Simulation summary

According to r2SCAN meta-GGA, TiNb3C2N2 (P3m1) ((0001) in-plane biaxial strain of +0.5%) has an atomic volume of 11.1 Å³/atom.

At the PW91 level, YSc2In3N6 (C2/m) (+1.5% (010) biaxial strain, out-of-plane dimension fixed) shows a conduction-band effective mass of 0.20 m_e.

According to GGA-PBEsol, a sheet of WSSe (-1% in-plane biaxial strain) has an E(ε) − E(0) of 3.219 meV atom⁻¹ and an avg. in-plane σ2D (tension > 0) of -1.765 N/m.

At the GGA-PBEsol level, Ga4PAs3 (Pm) (under 2 GPa pressure) shows a maximum distance from As to its first-shell neighbors of 2.439 Å and a volume change of -2.545 %.

At the rVV10 level, GeSb2Se4 (R3m) shows a density of 5.502 g cm⁻³, an average nearest-neighbor distance ⟨dNN⟩ of 2.825 Å, a unit-cell parameter a of 4.087 Å, a c of 39.55 Å and a shortest Ge–X distance (X any atom) of 2.691 Å.

At the DFT-LDA level, bct elemental tin (I4/mmm) shows an elastic stiffness coefficient c13 of 53.93 GPa, an elastic stiffness coefficient c33 of 84.00 GPa, an elastic stiffness coefficient c44 of 14.29 GPa, an isotropic Poisson ratio (VRH) of 0.384, an isotropic aggregate VP of 3.173 km/s and a vt (polycrystal) of 1.378 km/s. Experimentally, Sn (I41/amd) has a Poisson's ratio of 0.33 (293 K, annealed), a longitudinal speed of sound of 3.32 km/s (298 K) and a transverse speed of sound of 1.67 km/s (polycrystal, 295 K).

According to GGA-PBE, CoPt (Pm-3m) (remark: doubtful: the cell is unstable against strain in DFT) has an elastic stiffness coefficient c11 of 117.3 GPa, an elastic stiffness coefficient c12 of 252.7 GPa and an elastic stiffness coefficient c44 of 122.8 GPa.

According to r2SCAN+rVV10, Ti3IrSi4 (Pm) ((001) in-plane biaxial strain of +1.6%) has an average DOS within approximately ±0.2 eV of the Fermi level of 0.474 states/eV per atom.

According to r2SCAN meta-GGA, Sr2ScNbO6 (P4/mmm) has an atomic volume of 13.3 Å³/atom.

At the DFT-LDA level, Zn5Se2Te3 (I-4m2) shows an enthalpy of formation of -0.51 eV atom⁻¹.

According to GGA-PBEsol, Sr2LaTaO6 (Pmm2) has an enthalpy of formation of -3.01 eV atom⁻¹.

According to optB86b-vdW, 3C-barium ruthenium trioxide (under 4 GPa pressure) has an average DOS within approximately ±0.2 eV of the Fermi level of 0.687 states/eV per atom, a spin polarisation in the vicinity of the Fermi level of 1.59 % and a largest atomic spin magnetic moment of 0.760 μ_B.

According to GW (G0W0@PBE), MgO (Fm-3m) (-0.8% uniaxial strain along [111]) has a calculated Eg of 7.66 eV. When unstrained MgO (Fm-3m) is measured, the band gap is 7.8 eV (direct).

According to r2SCAN meta-GGA, a sheet of SnGeS2Se2 has a calculated minimum vertical band gap of 0.709 eV.

According to SevenNet-0 (machine-learned potential), CuBr (copper monobromide) (P6_3mc) has a relative energy vs. the Pa-3 polymorph of -46.79 meV atom⁻¹.

At the GGA-PBEsol level, Rh2Au2CTe (P4mm) (remark: doubtful) shows an average DOS within approximately ±0.2 eV of the Fermi level of 0.450 states/eV per atom.

According to GGA-PBE, NiB2C2 (Pnnm) has an enthalpy of formation of 0.18 eV atom⁻¹.

According to GGA-PBE, OsFeSb3As (Pm) (+1.5% axial strain in the [010] direction) has an atomic volume of 20.5 Å³/atom.

At the GGA-PBEsol level, InTaC2 (P63mc) (on the lattice of InVC2) (remark: doubtful) shows a mean electronic dielectric constant ε∞ of 13.15 and a polarization-averaged long-wavelength refractive index of 3.627.

According to GGA-PBEsol, CrFe2Al (Fm-3m) (remark: doubtful) has an atomic volume of 11.0 Å³/atom.

At the PBE+D3(BJ) level, MgCdSn2O6 (R3) (shear strain of +3.6% between the [11-20] and [0001] directions) shows a calculated Eg of 1.44 eV.

According to GGA-PBE, GaBP2 (P3m1) has an atomic volume of 16.0 Å³/atom.

At the AM05 level, CdZnO2 (R-3m) shows an atomic volume of 11.4 Å³/atom.

At the GGA-PBEsol level, CuMg4P3 (P-6m2) (under 1 GPa pressure) shows an average DOS within approximately ±0.2 eV of the Fermi level of 0.311 states/eV per atom.